Simulation summary

Crystal  Space group  System  Theory  Remark  Result  experiment
aluminum orthoniobate (AlNbO₄)  P4̄m2  at 5 GPa  vdW-DF  -  volume 10.1 Å³/atom  -
C₆Si₅Zr  P3m1  on the lattice of TiSi5C6  HSE03  -  calculated band gap 1.52 eV  -
diindium trioxide (In₂O₃)  C2/m  +0.5% uniaxial strain along [001]  DFT-PBEsol  -  lattice constant a 12.09 Å; lattice constant b 3.309 Å; lattice constant c 6.898 Å; density 6.962 g/cm³; mean distance to the nearest neighbour 2.092 Å; shortest distance from In to its first shell of neighbours 2.061 Å  unstrained In2O3 (cubic, Ia-3): density = 7.18 g/cm³ (298 K)
Zr8Al4CN3  P-3m1  -  WC  -  calculated band gap 0.00 eV  -
disodium carbonate (Na₂CO₃)  P6₃/mmc  -  DFT-r2SCAN  -  volume 12.0 Å³/atom  Na2CO3 (C2/m): volume = 11.56 Å³/atom (295 K, diffraction)
ordered In₀.₂₅Ga₀.₇₅Sb  R3m  at 8 GPa  PET-OMat-S (machine-learned potential)  without LO-TO splitting  top optical phonon 242 cm-1  -
AlGa₅P₆  C222  +2.4% biaxial strain in the (001) plane, other dimensions held  GLLB-SC  -  calculated smallest direct gap 2.482 eV  -
alpha-trisilicon tetranitride  -  +0.8% uniaxial strain along [0001]  DFT-PBEsol  -  volume 10.6 Å³/atom  unstrained Si3N4 (P31c): volume = 10.49 Å³/atom (diffraction)
BaO₉Sr₂Ti₃  P3̄m1  +2% biaxial strain in the (11-20) plane, other dimensions held  DFT-HSE06  -  calculated band gap 3.17 eV  -
indium monoiodide (InI)  -  2D sheet  DFT (LDA)  -  calculated band gap 1.97 eV  -
CdCuS2  P3m1  -  PET-MAD-S 1.6 (machine-learned potential)  without LO-TO splitting  top optical phonon 332 cm-1  -
ordered Mg₀.₂₅Zn₀.₇₅O  P3m1  -  AM05  doubtful: it includes the strain energy of another functional's geometry  energy of formation -1.71 eV/atom  -
ReS₆W  P4/m  -  MACE-MPA-0 (machine-learned potential)  -  energy of formation -0.05 eV/atom  -
C₂SiTi  P6₃mc  -  AM05  -  energy of formation -0.07 eV/atom  -
wurtzite CdSe  P63mc  +1% uniaxial strain along [0001]  PBEsol+D3(BJ)  -  energy relative to the unstrained cell 0.482 meV/atom; uniaxial stress, positive in tension 0.564 GPa  -
inverse perovskite Ba3PbO  Pm-3m  -0.8% biaxial strain in the (001) plane  RPBE  -  volume 35.0 Å³/atom  unstrained Ba3PbO (Pm-3m): volume = 32.54 Å³/atom (diffraction)
TaMo3As4  Fmm2  -  DFT-PBE  -  density 9.560 g/cm³; mean distance to the nearest neighbour 2.576 Å  -
Eu3Ir4Ge4  I-43m  -  PBE+U  -  lattice constant a 7.746 Å  a = 7.658 Å (diffraction)
AlCoCu₂  R3̄m  -  DFT-PBEsol  -  lattice constant a 2.589 Å; lattice constant c 24.77 Å; density 7.382 g/cm³; mean distance to the nearest neighbour 2.533 Å  -
Ge₂PbSi  P4̄m2  +0.5% biaxial strain in the (001) plane  DFT (LDA)  -  volume 24.6 Å³/atom  -
Cd4SeTe3  P3m1  +1% biaxial strain in the (0001) plane  MACE-MPA-0 (machine-learned potential)  -  energy relative to the unstrained cell 1.405 meV/atom; mean in-plane stress, positive in tension 0.633 GPa  -
ordered Na₀.₅Li₀.₅CuSe  P4mm  -  DFT-HSE06  -  calculated smallest direct gap 1.534 eV  -
CuGe₄Se₃Te₂  R3m  -  PET-OMAD-S (machine-learned potential)  -  volume 21.8 Å³/atom  -
L12 Co₃Ti  Pm3̄m  -1% biaxial strain in the (110) plane  DFT-PBE  doubtful  spin polarisation near the Fermi level -50.35 %  -
In₇Ni₄Sb  R3m  -1.2% biaxial strain in the (0001) plane  CHGNet 0.3.0 (machine-learned potential)  -  energy relative to the unstrained cell 0.779 meV/atom; mean in-plane stress, positive in tension -0.521 GPa  -
GaIn₂S₄  P3m1  -  PBE+D3(BJ)  -  lattice constant a 3.921 Å; lattice constant c 12.56 Å; density 4.246 g/cm³; mean distance to the nearest neighbour 2.456 Å  -
Mg5Zn  P2/m  -  PET-OMat-S (machine-learned potential)  -  energy of formation -0.01 eV/atom  -
O₅SbTa  I4mm  -  DFT-PBE  without LO-TO splitting  top optical phonon 944 cm-1  -
BePbSSe  Pmm2  -  DFT (LDA)  -  density of states within about 0.2 eV of the Fermi level 0.095 states/eV per atom  -
ordered Mg₀.₇₅Cd₀.₂₅F₂  Cmmm  +1.5% uniaxial strain along [100]  PET-OMAD-S (machine-learned potential)  -  volume 12.1 Å³/atom  -
TiSe2  -  sheet  DFT-PBEsol  -  work function 5.34 eV  -
In₃PSb₂  Imm2  +1.5% uniaxial strain along [100]  MACE-MPA-0 (machine-learned potential)  -  energy relative to the unstrained cell 1.238 meV/atom; uniaxial stress, positive in tension 0.808 GPa  -